Calculated properties

A Ru$_{Nb}$ center in fergusonite LaNbO$_4$ (C2/c) (substituted fraction x = 1/4) was studied in r²SCAN+D3(BJ), where its substitution energy equals 7.8 eV.
Within GGA-PBEsol, a Li$_{Mg}$ center in Ca$_2$MgRuO$_6$ (C2/m) (substituted fraction x = 1/4) is found to have a density of states within about 0.4 eV of the Fermi level of 0.406 states/eV per atom, a spin polarisation near the Fermi level of 48.15 %, a net spin moment of the cell of 6.842 μB and a largest spin moment on one atom of 0.909 μB.
Within r²SCAN, a neutral V$_{Se}$ center (site 7 of 7) in MgZn$_6$Se$_7$ (R3m) (cell size N$_{atoms}$ = 42) is found to have a calculated widest gap near the Fermi level of 1.888 eV and a calculated gap between filled and empty levels of 1.888 eV.
Within GGA-PBEsol, Pd$_2$Pt$_3$Ni$_2$ (Fmm2) is found to have a density of states within about 0.4 eV of the Fermi level of 1.571 states/eV per atom, a spin polarisation near the Fermi level of -21.26 % and a largest spin moment on one atom of 0.725 μB.
Mn substituting for Sc in ScIn2AlO6 (C2/m) (1 in 4) was studied in HSE, where its lattice constant a equals 9.310 Å, its lattice constant b equals 5.412 Å, its lattice constant c equals 5.135 Å, its mean distance from the doped site to its 6 nearest neighbours equals 2.044 Å and its change in volume per atom equals -1.093 %.
the Ta$_{11}$Nb (0 1 0) surface (Cmmm) (13.9 Å slab) was studied in SevenNet-l3i5 (machine-learned potential), where its surface energy equals 1.9 J/m2.
Within N12, Ag substituting for Au (14-fold site) in BaAu8Cu4 (C2/m) (1 in 16) (remark: doubtful: it includes the strain energy of another functional's geometry) is found to have a substitution energy of 0.1 eV.
Within WC, a neutral C interstitial in Si7C (I-42m) (32-atom cell, Si-rich) (remark: doubtful: it includes the strain energy of another functional's geometry) is found to have a formation energy of 2.1 eV.
The (110) surface of MgInSnBi (P4mm) (14.6 Å film) was studied in MGGAC (remark: doubtful), where its density of states within about 0.2 eV of the Fermi level equals 0.427 states/eV per atom.
Within GGA-PBEsol, MnNi$_3$TeSe$_3$ (R3m) is found to have a density of 6.477 g/cm³, a mean distance to the nearest neighbour of 2.300 Å, a lattice constant a of 7.597 Å, a lattice constant c of 9.163 Å, a mean distance from Se to its 4 nearest neighbours of 2.282 Å and a mean distance from Te to its 4 nearest neighbours of 2.456 Å.
Within optB88-vdW, ordered Cd$_{0.25}$Mg$_{0.75}$S$_{0.75}$Se$_{0.25}$ (Amm2) (remark: doubtful: it includes the strain energy of another functional's geometry) is found to have a formation energy of -1.4 eV/atom.
Within WC, Co$_2$B (I4/mcm) is found to have a density of states within about 0.4 eV of the Fermi level of 1.050 states/eV per atom, a spin polarisation near the Fermi level of -49.27 % and a largest spin moment on one atom of 0.999 μB. As measured, Co2B (I4/mcm) has an ordered moment of 0.76 μB (tetragonal I4/mcm, for Co, magnetization).
Within r²SCAN, a neutral N$_{C}$ center in Ti$_2$Nb$_2$CN$_3$ (P4/mmm) (32-atom host supercell, chemical potentials taken from the elemental phases) is found to have a formation energy of -1.3 eV.
the W$_5$Ag$_3$ (1 0 0) surface (Immm) (6.7 Å slab) was studied in rev-vdW-DF2 (remark: doubtful: it includes the strain energy of another functional's geometry), where its surface energy equals 2.0 J/m2.
Ge$_6$C (C2/m) was studied in SOGGA, where its density of states within about 0.4 eV of the Fermi level equals 0.079 states/eV per atom.
A Sn$_{Ti}$ center in Ti$_2$InN (P6$_3$/mmc) (substituted fraction x = 1/16) was studied in DFT-LDA, where its density of states within about 0.4 eV of the Fermi level equals 0.524 states/eV per atom.
A Ba$_{K}$ center in K$_2$Ag$_2$TiSe$_4$ (C222) (substituted fraction x = 1/8) was studied in HSE, where its calculated widest gap near the Fermi level equals 1.366 eV, its calculated gap between filled and empty levels equals 0.419 eV, its net spin moment of the cell equals 1 μB and its largest spin moment on one atom equals 0.423 μB.
The (110) surface of Ta5Cu (C2/m) (9.6 Å film) was studied in HSE12s, where its calculated band gap equals 0.0 eV.
Within GGA-PBEsol, YTaGe (P4/nmm) is found to have a formation energy of -0.6 eV/atom.
rhombohedral CrCl3 (R-3) was studied in r²SCAN, where its hole mass (harmonic mean over directions) equals 2.778 m_e and its largest spin moment on one atom equals 2.956 μB. Experiment gives it an ordered moment of 2.86 μB (single crystal, for Cr, 5.5 K, single-crystal neutron diffraction).
Within MACE-MPA-0 (machine-learned potential), BaSrIrBiO$_6$ (P1) is found to have a bulk modulus of 117 GPa.
The (010) surface of Ta2Rh3 (Fdd2) (9.8 Å film) was studied in DFT-LDA (remark: doubtful: it includes the strain energy of another functional's geometry), where its surface energy equals 3.3 J/m2.
Within EAM (force field), Pd$_3$Pt$_2$Ag$_3$ (Amm2) is found to have a transverse speed of sound in a polycrystal of 1.854 km/s and an elastic Debye temperature of 250.8 K.
the Ti$_5$MnIr$_6$ (0 0 1) surface (P2/m) (6.6 Å slab) was studied in HSE (remark: not the ground state), where its net magnetic moment equals 0.3 μB/atom.
Within HISS, the Ta$_6$Al$_7$ (10$\bar{1}$1) surface (R$\bar{3}$m) (13.1 Å slab) is found to have a density of states within about 0.2 eV of the Fermi level of 0.467 states/eV per atom.
Within HSE, Cs$_2$CaMgBi$_2$ (P$\bar{4}$m2) is found to have a calculated band gap of 1.2 eV.
A neutral Ta vacancy (site 2 of 3) in TaMoC2 (P-6) (36-atom cell, from the pure elements) was studied in r²SCAN, where its formation energy equals 7.3 eV.
the La$_3$Pt$_2$NiSn$_3$ (10$\bar{1}$0) surface (P$\bar{6}$2m) (13.1 Å slab) was studied in r²SCAN+rVV10, where its work function equals 2.9 eV.
NbPd$_2$ (Fmmm) was studied in HISS, where its density of states within about 0.4 eV of the Fermi level equals 0.362 states/eV per atom.
the ordered Cd$_{0.8}$Hg$_{0.2}$S$_{0.8}$Se$_{0.2}$ (11$\bar{2}$0) surface (R3m) (8.3 Å slab) was studied in HISS+SOC, where its calculated smallest direct gap equals 2.640 eV.
Within r²SCAN, Sb substituting for Cu in delafossite CuAlO2 (R-3m) (1 in 13) is found to have a net spin moment of the cell of 2 μB and a largest spin moment on one atom of 0.191 μB.
Within TM, the ordered Mg$_{0.4}$Cd$_{0.2}$Zn$_{0.4}$Te (1 0 0) surface (I$\bar{4}$m2) (6.7 Å slab) is found to have an electron affinity of 3.6 eV.